Task: estimate the r²SCAN result for the (0001) surface of α-quartz SiO2 (P3221) (7.4 Å film) (remark: doubtful: it includes the strain energy of another functional's geometry).
Answer: E$_{surf}$ 2.5 J/m2
In the lab, SiO2 (quartz, P3121) shows a mean surface energy of 0.78 J/m² (powder).

Task: estimate the LDA result for SnSSe (P3m1, trigonal) (at a (0001) biaxial strain of -1.2%).
Answer: calculated width of the largest electronic gap close to E$_{F}$ 0.599 eV and calculated energy separation between the highest filled and lowest empty states 0.599 eV
As measured, SnSSe (alloy, P-3m1) has a band gap of 1.59 eV (nanostructure, diffuse reflectance).

Task: estimate the HSE06 result for a two-dimensional crystal of InAlTeSe (remark: doubtful: it includes the strain energy of another functional's geometry).
Answer: mixing energy relative to isostructural In$_{2}$TeSe and Al$_{2}$TeSe sheets -1.065 meV per atom

Q: What does PET-OMat-S (machine-learned potential) give for a scandium dopant on a titanium site in a sheet of SnTi$_{3}$S$_{8}$ (sublattice concentration 1/9)?
A: The ΔE$_{sub}$ is -0.4 eV.

Q: What does PBE+D3 give for ordered GaSb$_{0.75}$P$_{0.25}$ (P$\bar{4}$3m, cubic)?
A: The cell volume per atom is 27 A^3/atom.

Q: What does PBE+D3(BJ) give for a sheet of β-MgCl2 (P-3m1) (1 layer)?
A: The average nearest-neighbor distance ⟨d$_{NN}$⟩ is 2.505 Å, the height difference Δz between the highest and lowest atoms is 2.766 Å and the a is 3.617 Å.

Q: What does PBEsol give for the neutral chlorine vacancy in FeAsCl (Pmn2$_{1}$, orthorhombic) (relative to the pure elements, supercell of 24 atoms)?
A: The defect formation energy is 3.1 eV.

Task: estimate the PBE result for ordered Al$_{1.5}$Ga$_{0.5}$O$_{3}$ (Cm, monoclinic).
Answer: bulk modulus B 177 GPa

Q: What does PBEsol give for a Mn2CeGe2(100) slab (I4/mmm) (thickness t = 3.9 Å) (remark: doubtful)?
A: The E$_{surf}$ is 1.8 J/m2.

Q: What does PET-OMat-S (machine-learned potential) give for an iodine dopant on a sulfur site (site 1 of 3) in ordered PtS$_{0.75}$Se$_{1.25}$ (P3m1, trigonal) (sublattice concentration 1/9) (remark: doubtful: it includes the strain energy of another functional's geometry)?
A: The ΔE$_{sub}$ is 0.7 eV.

Task: estimate the r²SCAN+D3(BJ) result for Al2InN3 (Cmc21).
Answer: calculated width of the largest electronic gap close to E$_{F}$ 2.602 eV and calculated energy separation between the highest filled and lowest empty states 2.602 eV

Q: What does PBEsol give for O substituting for N in willemite-II Si3N4 (I-43d) (1 in 16) (remark: doubtful)?
A: The net μ$_{spin}$ per cell is 0.173 Bohr magnetons and the highest spin moment of any atom is 0.009 Bohr magnetons.

Q: What does PBE give for zincblende GeC (F$\bar{4}$3m, cubic)?
A: The a is 4.605 Å, the volumetric mass density is 5.757 g/cm3, the average nearest-neighbor distance ⟨d$_{NN}$⟩ is 1.994 Å and the mean nearest-neighbour (NN) distance of germanium for a coordination number of 4 is 1.994 Å.

Q: What does HSE06@PBE give for the (11$\bar{2}$0) facet of AlGa$_{2}$P$_{2}$As (P3m1, trigonal) (5.9 Å thick film)?
A: The calculated lowest direct band-gap energy E$_{dir}$ is 1.269 eV.

Task: estimate the r²SCAN result for the (010) facet of Fe$_{2}$TiZrH$_{2}$ (Amm2, orthorhombic) (6.0 Å thick film) (remark: doubtful).
Answer: D(E) averaged from about 0.2 eV below to about 0.2 eV above E$_{F}$ 0.459 states/eV per atom, spin polarization near the Fermi level -41.27 % and highest spin moment of any atom 2.376 Bohr magnetons

Q: What does r²SCAN give for the (11$\bar{2}$0) facet of ordered AlP$_{0.5}$As$_{0.5}$ (P3m1, trigonal) (7.8 Å thick film)?
A: The ionization potential (IP) is 6.0 eV.